Computed values

HSE06 predicts that Cd₅Hg₆Se₄Te₈Zn [Fmm2, #42] has a theoretical band gap of 0.50 eV.
r²SCAN predicts that Nb₅Ni₂V [P4̄m2, #115] has a theoretical band gap of 0.00 eV.
GGA-PBEsol predicts that a (110) film of V2MoMn (about 8 Å thick, with Fe for the outermost Mn) has a theoretical band gap of 0.00 eV.
Experimentally, bulk Cu0.8Ni0.2 (alloy) has a band gap of 0 eV (metallic, no gap). HSE06 gives the (101) surface of NiCu4 [I4/mmm] (7.4 Å film) a theoretical band gap of 0.00 eV.
When bulk Bi2O3 (δ) is measured, the band gap is 2.75 eV (indirect). HISS predicts that a (0 1 0)-oriented surface of Bi₂O₃ [Pbcn, #60] (thickness t = 5.2 Å) has a theoretical band gap of 4.49 eV.
SOGGA predicts that the (100) surface of Pb4SnSe2Te3 [Imm2] (8.9 Å film) has a theoretical band gap of 0.77 eV.
vdW-DF3-opt1 gives the (111) surface of L12 TaRh3 [Pm-3m] (13.3 Å film) a theoretical band gap of 0.00 eV.
HSE06 gives the (101) surface of MoSi2-type Ti2Pd [I4/mmm] (8.8 Å film) a theoretical band gap of 0.00 eV.
HSE06 gives a (112̄0)-oriented surface of Ag₂CoCu [R3m, #160] (thickness t = 5.4 Å) a theoretical band gap of 0.00 eV.
Measurements on bulk Ba3GeO (orthorhombic inverse perovskite, Pnma) find a band gap of 0.58 eV (ceramic, 300 K, diffuse reflectance). sX-LDA gives a (1 0 0)-oriented surface of inverse perovskite Ba₃GeO [Pnma, #62] (thickness t = 15.1 Å) (remark: doubtful: the gap is so narrow that the bands may be crossed or inverted) a theoretical band gap of 0.10 eV.
r²SCAN predicts that Ni₅Ru [Pmmn, #59] has a theoretical band gap of 0.00 eV.
GGA-PBEsol gives a (1 0 0)-oriented surface of NbW₈ [I4/mmm, #139] (thickness t = 14.3 Å) a theoretical band gap of 0.00 eV.